crystal; space group; case; functional; remark; cell volume per atom [Å³/atom]; experimental value
Ni3Pd3InSn; Pm; +2% biaxial strain in the (010) plane; MACE-MPA-0 (machine-learned potential); -; 15.2; -
rhombohedral Ga6AlAsSb6; R3m, rhombohedral; at 4 GPa; DFT (PBEsol); -; 26.1; -
orthorhombic Sc3CoAg2; Cmmm, orthorhombic; -1.2% biaxial strain in the (001) plane; PET-OMat-S (machine-learned potential); -; 18.5; -
monoclinic FeCo3Si2; C2/m, monoclinic; at 7.5 GPa; MACE-MPA-0 (machine-learned potential); doubtful; 10.5; -
orthorhombic aluminum tetraoxycarbide; Cmc21, orthorhombic; -; MACE-MPA-0 (machine-learned potential); -; 12.6; volume 12.46 Å³/atom (diffraction)
UFeS3; Cmcm; +2.4% uniaxial strain along [001]; DFT (PBEsol); -; 15.9; -
orthorhombic KAlTe2; Immm, orthorhombic; -; HSE06 hybrid DFT; -; 40.6; -
monoclinic Ag4Sn; C2/m, monoclinic; -; r2SCAN meta-GGA; -; 18.5; -
rhombohedral SiGe4; R-3m, rhombohedral; at 4.5 GPa; PET-OMat-S (machine-learned potential); -; 21.7; -
WSi4C5; P3m1; -; r2SCAN meta-GGA; -; 10.9; -
hexagonal Ca5MgSe6; P-62m, hexagonal; -; DFT (PBEsol); -; 30.0; -
orthorhombic IrSn4; Ccce, orthorhombic; -2.4% biaxial strain in the (010) plane; CHGNet 0.3.0 (machine-learned potential); -; 23.9; unstrained IrSn4 (I41/acd): volume 22.66 Å³/atom (diffraction)